Calculated properties

GGA-PBEsol gives NiAg2Cu4 (space group I4mm, tetragonal) a lattice constant a of 2.765 Å, a lattice constant c of 23.30 Å, a density of 9.855 g/cm³, a mean distance to the nearest neighbour of 2.507 Å, a shortest distance from Ni to its first shell of neighbours of 2.424 Å and a longest distance from Ni to its first shell of neighbours of 2.427 Å.

GFN1-xTB (tight binding) gives Ga7AlP3As5 (space group Cm, monoclinic) ((001) plane strained biaxially by +0.8%) a volume of 23.3 Å³/atom.

revPBE gives Cs4SnS4 (space group P-43m, cubic) a theoretical smallest direct gap of 2.133 eV.

As measured, Ti2Ni (Fd-3m) at ambient pressure has a volume of 14.94 Å³/atom (diffraction). PET-MAD-S 1.6 (machine-learned potential) predicts that Ti2Ni (space group Fd-3m, cubic) (under 4.5 GPa) has a volume of 14.3 Å³/atom.

GGA-PBE gives BaHfH6 (space group R-3m, rhombohedral) (under 3 GPa) a lattice constant a of 3.556 Å, a lattice constant c of 19.50 Å, a density of 7.510 g/cm³, a mean distance to the nearest neighbour of 2.026 Å, a shortest distance from Hf to its first shell of neighbours of 1.950 Å and a longest distance from Hf to its first shell of neighbours of 2.156 Å.

WC predicts that a two-dimensional (2D) nanosheet of BiSbTe3 (remark: doubtful) has an ionization energy of 5.13 eV.

PBE+U predicts that Bi4CoAl7O18 (space group P2, monoclinic) has a formation energy of -2.68 eV/atom.

LDA predicts that SrPbHfTiO6 (space group Pmmm, orthorhombic) ((001) plane strained biaxially by +3%) has a hole mass (harmonic mean over directions) of 0.476 m_e.

SevenNet-l3i5+D3(BJ) (machine-learned potential) predicts that CdZn3O4 (space group Amm2) (remark: without LO-TO splitting) has a highest zone-center phonon frequency of 535 cm-1.

GGA-PBEsol predicts that Zr3P2S3 (space group P-62m) (-1.5% uniaxial strain along [0001]) has a lattice constant a of 7.075 Å, a lattice constant c of 3.490 Å, a density of 4.739 g/cm³, a mean distance to the nearest neighbour of 2.551 Å, a shortest distance from Zr to its first shell of neighbours of 2.476 Å and a longest distance from Zr to its first shell of neighbours of 2.777 Å.

SevenNet-l3i5 (machine-learned potential) predicts that Sc2PCl (space group Fmmm) (at 3 GPa) has a volume of 19.6 Å³/atom.

r²SCAN predicts that V2PBr (space group Amm2, orthorhombic) (under 2.5 GPa) has a density of states within about 0.4 eV of the Fermi level of 0.542 states/eV per atom, a spin polarisation near the Fermi level of 19.74 % and a largest spin moment on one atom of 1.471 μB.